At the PET-OMat-S (machine-learned potential) level, Mn3PtCu2Al6 in P2/m (at 4.5 GPa) shows a V/N of 13.1 Å3/atom.
At the r²SCAN+rVV10+SOC level, NbWMo2S8 (niobium tungsten molybdenum sulfide) in #187 (at 1 GPa) shows a V/N of 18.0 Å3/atom.
According to MACE-MPA-0+D3(BJ) (machine-learned potential), In2TeSe in #8 has a V/N of 32.7 Å3/atom.
According to PET-MAD-S 1.6 (machine-learned potential), GaAl2As3 in P3m1 has a V/N of 22.9 Å3/atom.
According to PBE+D3(BJ), NbWS2Se2 in P3m1 has a V/N of 19.1 Å3/atom.
At the PET-OMAD-S (machine-learned potential) level, Ga7AlSb8 in P3m1 shows a V/N of 28.6 Å3/atom.
At the PET-MAD-S 1.6 (machine-learned potential) level, CdHgS2 (cadmium mercury sulfide) in #115 shows a V/N of 25.8 Å3/atom.
At the GGA-PBE level, Os in #194 shows a V/N of 14.3 Å3/atom. In the lab, it shows a volume of 13.98 Å³/atom (diffraction).
According to PBE+D3(BJ), Rb5PBr2 in #123 has a V/N of 49.7 Å3/atom.
At the r2SCAN meta-GGA level, B2 YZn shows a V/N of 22.6 Å3/atom. Measurements on it find a volume of 22.56 Å³/atom (diffraction).
According to SevenNet-l3i5 (machine-learned potential), Sn2SeTe in #166 has a V/N of 30.1 Å3/atom.
At the GGA-PBE level, TiHfCo2Si2 in P21/m shows a V/N of 13.8 Å3/atom.